Simulation summary

As measured, BaTiO3 (R3m) has a volume of 12.84 Å³/atom (diffraction).
Task: estimate the r2SCAN+rVV10 result for BaTiO$_{3}$ (Cmc2$_{1}$, #36).
Answer: volume 13 Å³ per atom

Task: estimate the PBEsol result for LaCdGa (P63mc).
Answer: volume 24 Å³ per atom